Computed values

Compound, Symmetry, System, Method, Remark, Result, lab value
Al2Fe8Si, "C2/m, monoclinic", -, r2SCAN, -, density 6.66 g/cm³; energy above competing phases 41 meV/atom; cohesive energy 4.64 eV/atom; states at Fermi level 0.58 per eV per atom, -
RuSb, "Pnma, orthorhombic", -, r2SCAN, -, shear modulus 60 GPa; Young's modulus 159 GPa, -
Sc4PtAl, F-43m, -, r2SCAN, -, bulk modulus 85 GPa, -
GaBiTeO6, "P312, trigonal", -, G0W0 with spin-orbit coupling, -, theoretical band gap 3.66 eV, "band gap 3.49 eV (298 K, UV-vis diffuse reflectance)"
Al2Zn15La2, "R-3m, rhombohedral", -, r2SCAN with the coupling to phonons, -, "Sommerfeld coefficient γ in r2SCAN, with any correction for spin-orbit coupling 11.24 mJ/(mol K²)", -
hafnium digermanide(131) surface, "Cmcm, orthorhombic", -, r2SCAN, -, work function 4.39 eV, -
ZnBiO3, "R3, rhombohedral", -, r2SCAN, -, bulk modulus 131 GPa, -
Pr6P5, "C2/m, monoclinic", -, r2SCAN, 4f moments left out; the magnetic order is undecided, magnetic moment 0.09 μB per atom, -
TiCu3O4, "P2/m, monoclinic", -, derived from Berry phases for the Born charges (r2SCAN+U), -, largest principal Born charge of Ti 7.59 e, -
Mg6Pt, Cmcm, -, "Eliashberg theory (on r2SCAN's linear response, with PBEsol's spin-orbit correction)", -, "Sommerfeld coefficient γ in r2SCAN, with any correction for spin-orbit coupling 7.32 mJ/(mol K²); superconducting temperature by anisotropic Eliashberg theory in r2SCAN, with any correction for spin-orbit coupling 0.0 K; electron-phonon coupling λ 0.26; superconducting temperature by isotropic Eliashberg theory 0.0 K; product of λ and the phonons' mean square energy in r2SCAN, with any correction for spin-orbit coupling 120 meV²; logarithmic mean energy of the phonons that couple in r2SCAN, with any correction for spin-orbit coupling 16.0 meV", -
CuTi4O2, "Cmcm, orthorhombic", -, linear response in r2SCAN, -, electron-phonon coupling λ in r2SCAN 0.61, -
spinel cobalt chromite, "Fd-3m, cubic", -, r2SCAN+U, -, formation energy -2.13 eV per atom, "formation enthalpy -1430 kJ/mol, or -2.12 eV/atom (298 K, thermochemical tables)"
CaB2C2, "I4/mcm, tetragonal", -, HSE06, -, volume 10.6 Å³ per atom, -
ZnIn2SnP4, I-42m, temperature: 300, HSE06, -, lattice thermal conductivity along c at 300 K by the Boltzmann equation in HSE06 39.72 W/(m K), -
SnCu2Th2(061) surface, "Cmmm, orthorhombic", -, r2SCAN, -, work function 3.48 eV, -
Ac5Sn4, Cmce, -, r2SCAN, -, magnetic moment 0.09 μB per atom, -
CdTiB2O6, "R-3, rhombohedral", -, HSE06, -, theoretical least direct gap 4.66 eV; theoretical band gap with spin-orbit coupling 4.51 eV; density 4.56 g/cm³; energy above competing phases 19 meV/atom, -
Zn2AsI, I-42d, -, HSE06, -, magnetic moment 0.00 μB per atom, -
ordered In0.5Ga0.5N, "I-42d, tetragonal", -, perturbation theory (r2SCAN), -, "electronic permittivity, as AMSET was given it 7.0", -
UMgSr2O6, "P21/c, monoclinic", -, r2SCAN, -, bulk modulus 120 GPa, -
Al4NiEr, "Cmcm, orthorhombic", -, "r2SCAN, from the optical spectrum", -, plasma energy of the free electrons 4.41 eV, -
ordered Zr0.5Ti0.5W2, "F-43m, cubic", -, r2SCAN, -, theoretical band gap 0.00 eV, -
K2PtO2, Immm, -, r2SCAN, -, magnetic moment 0.00 μB per atom, -
Sr4Nb5O15, C2/m, (100) surface, r2SCAN, -, work function 2.90 eV, -